Simulation summary

[rVV10] monoclinic SnSTe (P2/m): cell volume per atom = 28.6 Å³ per atom
[rev-vdW-DF2] LaZrNO2 (I212121): cell volume per atom = 14.2 Å³ per atom
[rev-vdW-DF2] H2TeNF5 (P21): cell volume per atom = 12.2 Å³ per atom [measured: volume 12.69 Å³/atom (160 K, diffraction)]
[r2SCAN] Ge3SnC4 (Pm): cell volume per atom = 14.2 Å³ per atom
[SOGGA] trigonal MgCdHg2Se4 (P3m1), -1% (0001) biaxial strain: cell volume per atom = 27.5 Å³ per atom
[r2SCAN+rVV10] tetragonal ZrNiPdSi2 (I-4m2): cell volume per atom = 14.6 Å³ per atom
[HISS] cubic Nb7Ru (Im-3m): cell volume per atom = 17.1 Å³ per atom
[PBEsol] tetragonal BeZrIrAl (P-42m): cell volume per atom = 14.9 Å³ per atom
[MACE-MPA-0 (machine-learned potential)] hexagonal Co4PdRu3 (P-6m2) (remark: not the ground state): cell volume per atom = 12.6 Å³ per atom
[SCAN+rVV10] orthorhombic MoCo (Pmma): cell volume per atom = 12.5 Å³ per atom
[PBEsol] Nb6AgPd3 (Amm2): cell volume per atom = 16.6 Å³ per atom
[PET-OMAD-S (machine-learned potential)] orthorhombic TaW3 (Immm), -1.5% (100) biaxial strain: cell volume per atom = 15.9 Å³ per atom
[PET-OMat-S (machine-learned potential)] tetragonal PtCuAl6 (P4/mmm), under 3 GPa: cell volume per atom = 14.8 Å³ per atom
[HISS+SOC] Zr3Ti3CoSeS (P-6): cell volume per atom = 16.4 Å³ per atom
[MACE-MPA-0 (machine-learned potential)] Mo (Im-3m): cell volume per atom = 15.6 Å³ per atom [measured: volume 15.57 Å³/atom (diffraction)]
[r2SCAN] La2Pd2Au3 (C2/m), +1.5% biaxial strain in the (010) plane: cell volume per atom = 21.9 Å³ per atom